Calculated properties

[r2SCAN+rVV10] Cu3Au-type Ir3Pa: formation energy = -0.88 eV per atom
[r2SCAN] La-Co-Sn compound La6CoSn2 in Fm-3m, no. 225: bulk modulus = 41 GPa
[DD-RSH-CAM with spin-orbit coupling] MgTeO4 in Cmcm, no. 63: calculated band gap = 5.83 eV
[HSE06] Ga2Al4O9 in P-3c1, neutral O vacancy, O-rich: formation energy = 5.89 eV
[r2SCAN+rVV10] (110) chalcopyrite copper gallium ditelluride surface in I-42d, no. 122: surface energy = 0.50 J/m²
[r2SCAN] Y-Ga compound YGa in Cmcm, no. 63: density = 5.51 g/cm³, energy above competing phases = -34 meV/atom, cohesive energy = 4.24 eV/atom, states at Fermi level = 0.53 per eV per atom
[r2SCAN+rVV10] CsCu2Se3 in Cmcm: shear modulus = 11 GPa, Young's modulus = 30 GPa
[r2SCAN] BaMoP2O8 in C2/m, no. 12: largest atomic moment = 1.06 μB, magnetisation = 0.00 T, lead of parallel spins over the best other order = -5 meV per magnetic atom [expt.: ordered moment 1.42 μB (for Mo, with a calculated covalent form factor, at 1.5 K, by neutron diffraction, on a powder)]
[r2SCAN] Zr-Ti-Mo compound ZrTiMo in Imma, no. 74, (013) face: work function = 3.74 eV
[r2SCAN+rVV10] Sr2IrZn in R3m: volume = 31.9 Å³ per atom
[r2SCAN] Bi2ZnO6 (bismuth zinc oxide) in P42/mnm, no. 136: density = 8.35 g/cm³, cohesive energy = 3.62 eV/atom, states at Fermi level = 0.037 per eV per atom
[r2SCAN] NiAs-type CuSn in P63/mmc, (11-22) surface: adsorption energy of F by r2SCAN = -0.522 eV
[r2SCAN] Y2Zr2N3 (yttrium zirconium nitride) in C2/m, no. 12, (31-1) face: adsorption energy of H by r2SCAN = -0.975 eV
[HSE06] Tl16Hg7WTe16 (thallium mercury tungsten telluride) in Cm, no. 8: calculated least direct gap = 0.87 eV
[the study of a defect (r2SCAN, against HSE06's band edges)] Zn4Se3S in R3m, no. 160, manganese interstitial defect (Mn_i): defect's formation energy in mid-gap, under the growth that favours it = 1.57 eV, interstitial's formation energy in mid-gap, from its element = 1.26 eV
[r2SCAN] MgPd4Cu in Cmmm: density = 9.83 g/cm³, energy above competing phases = 22 meV/atom, cohesive energy = 4.00 eV/atom, states at Fermi level = 0.42 per eV per atom